DFT results

LDA (VWN) gives the Mn-Hg compound MnHg in Pm-3m a density of states within about 0.4 eV of the Fermi level of 0.641 states/eV per atom and a largest spin moment on one atom of 3.402 μB. Experiment gives MnHg (Pm-3m) an ordered moment of 3.7 μB (powder, for Mn, neutron diffraction).
DFT-PBEsol predicts that Ti3C2Ge in P63/mmc (at 1.5 GPa) has a density of states within about 0.4 eV of the Fermi level of 0.303 states/eV per atom.
DFT (LDA) gives ordered W$_{0.25}$Mo$_{0.75}$N in P3m1 (-1.6% biaxial strain in the (0001) plane) a density of states within about 0.4 eV of the Fermi level of 0.377 states/eV per atom, an energy relative to the unstrained cell of 12.68 meV/atom and a mean in-plane stress, positive in tension of -13.42 GPa.
DFT-PBE gives W$_3$VGeSi$_7$ in Imm2 a density of states within about 0.4 eV of the Fermi level of 0.253 states/eV per atom.
PBE+D3(BJ) gives Ta2NbMoSe8 in Imm2 (+3.6% biaxial strain in the (010) plane) (remark: doubtful) a density of states within about 0.4 eV of the Fermi level of 0.591 states/eV per atom.
DFT-PBE gives cobalt zinc oxide (CoZn$_2$O$_3$) in Cm a density of states within about 0.4 eV of the Fermi level of 0.180 states/eV per atom and a largest spin moment on one atom of 2.245 μB.
DFT-PBE gives Nb3Si in I-4 a density of states within about 0.4 eV of the Fermi level of 0.825 states/eV per atom.
DFT (LDA) predicts that ScCd2 in I41/amd (on the lattice of ScZn2) has a density of states within about 0.4 eV of the Fermi level of 0.689 states/eV per atom.
DFT (LDA) predicts that niobium vanadium nitride (Nb$_2$VN$_3$) in P-6m2 (+2.4% biaxial strain in the (0001) plane) has a density of states within about 0.4 eV of the Fermi level of 0.254 states/eV per atom.
DFT-PBE predicts that zirconium iron germanide (ZrFe$_6$Ge$_6$) in P6/mmm (spins alternating (0001) planes) has a density of states within about 0.4 eV of the Fermi level of 0.748 states/eV per atom, a largest spin moment on one atom of 2.029 μB and an energy relative to the ferromagnetic start of -36.88 meV per Fe atom. In the lab, ZrFe6Ge6 (P6/mmm) shows an ordered moment of 1.96 μB (for Fe, 2 K, powder neutron diffraction).
DFT-PBE gives HfZr2NbO8 in P-4m2 (remark: doubtful: the average over energy may be far from the value at the Fermi level itself, and can even change the other way) a density of states within about 0.4 eV of the Fermi level of 0.256 states/eV per atom.
DFT-r2SCAN gives In$_2$GaAl$_3$N$_3$As$_3$ in Cm a density of states within about 0.4 eV of the Fermi level of 0.088 states/eV per atom.
DFT-r2SCAN predicts that HfRu2IrO8 in Pmmm (+1.5% biaxial strain in the (100) plane) has a density of states within about 0.4 eV of the Fermi level of 0.548 states/eV per atom.
WC gives the Fe-Pt-Pd compound Fe$_2$PtPd in Pmmm a density of states within about 0.4 eV of the Fermi level of 0.777 states/eV per atom, a spin polarisation near the Fermi level of -50.10 % and a largest spin moment on one atom of 2.990 μB.
DFT-r2SCAN predicts that ordered NiP$_{0.5}$As$_{0.5}$ in Amm2 (Amm2 order with 50% unlike pairs) has a density of states within about 0.4 eV of the Fermi level of 0.471 states/eV per atom.
DFT-PBEsol predicts that the Mn-Co-Pd compound MnCoPd in I4mm has a density of states within about 0.4 eV of the Fermi level of 1.132 states/eV per atom and a largest spin moment on one atom of 2.874 μB.
PW91 gives tantalum niobium nitride (TaNb$_5$N$_6$) in P-6m2 a density of states within about 0.4 eV of the Fermi level of 0.208 states/eV per atom.
LAK predicts that zirconium tungsten molybdenum nitride (Zr$_3$WMo$_2$N$_6$) in P3m1 has a density of states within about 0.4 eV of the Fermi level of 0.425 states/eV per atom.
r2SCAN+D4 gives InBeN in P21/c a density of states within about 0.4 eV of the Fermi level of 0.082 states/eV per atom.
DFT (LDA) predicts that NaSb$_3$O$_9$ in P6/mmm (-1% biaxial strain in the (0001) plane) (remark: doubtful) has a density of states within about 0.4 eV of the Fermi level of 0.509 states/eV per atom.
DFT-PBEsol gives the W-Ti-Al compound WTiAl$_{10}$ in P312 (-2% uniaxial strain along [0001]) (remark: doubtful) a density of states within about 0.4 eV of the Fermi level of 0.471 states/eV per atom.
DFT (LDA) gives MgZn in P63/mmc (-2% biaxial strain in the (0001) plane) a density of states within about 0.4 eV of the Fermi level of 0.304 states/eV per atom.
DFT (LDA) predicts that W2MoReTe8 in Pm (+1.6% uniaxial strain along [100]) has a density of states within about 0.4 eV of the Fermi level of 0.380 states/eV per atom.
DFT-r2SCAN gives InCuO in C2/c a density of states within about 0.4 eV of the Fermi level of 0.176 states/eV per atom.